First-principles data

tetragonal RuAl₂ in #139 (+1% (001) biaxial strain) was studied in PBE (remark: without LO-TO splitting), where its ω_max(Γ) equals 438 cm^-1.

tetragonal CdHgBr₄ in #115 (under biaxial strain of +2% in the (001) plane, other dimensions fixed) was studied in PBE+D3(BJ), where its calculated band gap equals 1.72 eV.

Within PBE, tetragonal K₂PbSnBr₆ in #123 (at a pressure of 1 GPa) is found to have an electron band mass of 0.15 m₀.

Within PBE, tetragonal TiCoNiAg in #99 is found to have a calculated band gap of 0.00 eV.

wurtzite CuCl in #186 (+2% (0001) biaxial strain) was studied in PET-OMat-S (machine-learned potential), where its strain energy equals 3.088 meV per atom and its mean in-plane stress σ∥ (positive = tensile) equals 1.359 GPa.

Sn2GeSiO8 in Cmmm was studied in PBEsol, where its orientationally averaged effective hole mass (harmonic average) equals 1.362 m₀.

monoclinic Ca₂FeSbO₆ in #11 (+1.5% (100) biaxial strain) was studied in PBE (remark: not the ground state), where its maximum local spin moment equals 3.902 μB, its strain energy equals 3.476 meV per atom and its mean in-plane stress σ∥ (positive = tensile) equals 3.473 GPa.

wurtzite AlN in #186 was studied in PBE, where its a equals 3.130 angstrom, its lattice parameter c equals 5.018 angstrom, its volumetric mass density equals 3.198 g/cm³, its mean nearest-neighbor separation equals 1.902 angstrom and its shortest Al nearest-neighbor distance equals 1.902 angstrom. Measurements on it find a = 3.112 Å (wurtzite, 300 K) and a density of 3.3 g/cm³ (ceramic, 99% purity).

Within Tersoff (force field), orthorhombic SiO₂ in #70 (+3.6% strain along the [001] axis, no transverse cell relaxation) is found to have a strain energy of 9.947 meV per atom and a uniaxial stress (tension positive) of 5.852 GPa.

Within MACE-MPA-0 (machine-learned potential), hexagonal diamond Sn is found to have a Hill shear modulus of 15.97 GPa, a Young's modulus (Voigt–Reuss–Hill average) of 42.13 GPa, an elastic tensor component C11 of 54.26 GPa, an elastic tensor component C12 of 30.83 GPa, an elastic tensor component C13 of 24.35 GPa and an elastic tensor component C33 of 86.84 GPa. Experimentally, Sn (tetragonal, I41/amd) has a shear modulus of 18.4 GPa. Experimentally, Sn (β, I41/amd) has a Young's modulus of 54 GPa.

hexagonal Ni₂Ge in #194 (at a pressure of 6 GPa) was studied in PET-OMAD-S (machine-learned potential), where its mean atomic volume equals 11.1 Å^3/atom.

trigonal TiSiC₂ in #156 (-1% (0001) biaxial strain) was studied in PET-OMat-S (machine-learned potential), where its lowest ω_opt(Γ) (< 0 if imaginary) equals 180.1 cm^-1.

Within HSE06@PBE, Ga2SeS in P3m1 is found to have a calculated band gap of 1.75 eV.

trigonal GeSi₂C₂Sn in #156 (+0.75% (0001) biaxial strain) was studied in optB88-vdW, where its density of states within about 0.4 eV of the Fermi energy equals 0.096 states/eV per atom.

Within PBEsol, orthorhombic SrZrO₃ in #62 is found to have a lowest ω_opt(Γ) (< 0 if imaginary) of 94.06 cm^-1, an average high-frequency dielectric constant of 4.671 and an orientationally averaged refractive index in the long-wavelength limit of 2.161.

Within PBEsol, hexagonal Gd₂O₃ in #164 (-4.5% strain along the [11̄00] axis, no transverse cell relaxation) is found to have a lowest ω_opt(Γ) (< 0 if imaginary) of 107.5 cm^-1.

Within PET-OMAD-S (machine-learned potential), 15R-SiC in #160 is found to have a formation energy per atom of -0.27 eV/atom. When it is measured, the formation enthalpy is -65.6 kJ/mol (15R, 298 K).

Within PET-OMat-S+D3(BJ) (machine-learned potential), monoclinic SnGeO₃ in #12 (-0.75% (001) biaxial strain) is found to have a mean atomic volume of 13.3 Å^3/atom.

Within MACE-MPA-0 (machine-learned potential), tetragonal Ga₂SbAs in #115 (+3% (100) biaxial strain) is found to have a strain energy of 15.47 meV per atom and a mean in-plane stress σ∥ (positive = tensile) of 2.987 GPa.

monoclinic LaY₃Al₈ in #12 was studied in PET-OMat-S (machine-learned potential), where its mean atomic volume equals 20.9 Å^3/atom.

Within PBE, chalcopyrite CuInSe₂ (-1% strain applied along the [001] axis) is found to have a mean atomic volume of 25.3 Å^3/atom. Experiment gives unstrained CuInSe2 (I-42d) a volume of 24.29 Å³/atom (diffraction).

triclinic YW₆P₄Cl₄ in #2 was studied in PBE, where its mean atomic volume equals 18.8 Å^3/atom.

Within WC, Ir2NiCuAl8 in C222 is found to have a density of states within about 0.4 eV of the Fermi energy of 0.425 states/eV per atom.

orthorhombic WGeSi in #63 (+1% (010) biaxial strain) was studied in PET-OMAD-S (machine-learned potential), where its mean atomic volume equals 14.4 Å^3/atom.